DFT results

[DFT (PBEsol)] Na2ThF6 (10-10) surface [P-62m, no. 189], 20.7 Å film: VBM depth below vacuum = 7.87 eV
[PW91] SnSe2 [I-42d], (110) surface, 17.8 Å film: VBM depth below vacuum = 6.16 eV
[DFT (PBE)] wurtzite GaP (10-10) surface [P63mc, no. 186], 10.0 Å film: VBM depth below vacuum = 5.34 eV; vs experimental value: GaP (F-43m): ionisation energy 6 eV (approximate)
[DFT (PBEsol)] Hf2Zr2Te3Se3S2, ultrathin sheet: VBM depth below vacuum = 5.19 eV
[DFT (PBE)] AlBAs2, (11-20) thin film, about 9 Å thick ({110} on the underlying cubic axes), with Sb for the outermost As: VBM depth below vacuum = 4.73 eV
[DFT (LDA)] ilmenite-type ZnSnO3 (0001) surface [R-3, no. 148], 4.8 Å film: VBM depth below vacuum = 7.12 eV
[DFT (r2SCAN)] Ge2Sc2Se5 [P-3m1], sheet, 2 layers: VBM depth below vacuum = 5.93 eV
[DFT (r2SCAN)] beta-Sn3N4 (0001) surface [P63/m, no. 176], 3.4 Å film: VBM depth below vacuum = 6.28 eV; vs experimental value: Sn3N4 (Fd-3m): ionisation energy 5.9 eV (film)
[DFT (r2SCAN)] HgZnSSe [P3m1], (11-20) surface, 6.1 Å film: VBM depth below vacuum = 6.10 eV
[DFT (PBE)] B1 PbTe (001) surface, 16.1 Å film: VBM depth below vacuum = 4.73 eV; vs experimental value: PbTe (Fm-3m): ionisation energy 5 eV (sum of gap and electron affinity)
[HSE06@PBE] Sr2CaF6 (11-20) surface [P-3m1, no. 164], 3.9 Å film: VBM depth below vacuum = 8.87 eV
[HSE06@PBE] Ga3PAs2 [Imm2], (010) surface, 17.8 Å film: VBM depth below vacuum = 5.35 eV
[HSE06@PBE] ordered In0.75Al0.25N (11-20) surface [P3m1, no. 156], 5.1 Å film: VBM depth below vacuum = 5.94 eV
[hybrid DFT (HSE06)] TlInI2, sheet (remark: doubtful): VBM depth below vacuum = 5.32 eV
[PBE+D3(BJ)] HfPtSSe3 [Cm], sheet, 4 layers (remark: doubtful): VBM depth below vacuum = 5.11 eV
[LAK] t-ZrO2 (100) surface, 9.1 Å film: VBM depth below vacuum = 5.39 eV